How well do first-principles methods describe LiTaSiO5 (P21/c)?

### Volume
| source | value | notes |
|---|---|---|
| r²SCAN | 11.94 Å³/atom | calculated |
| r2SCAN+rVV10 | 11.84 Å³/atom | calculated |
| expt. | 11.91 Å³/atom | diffraction |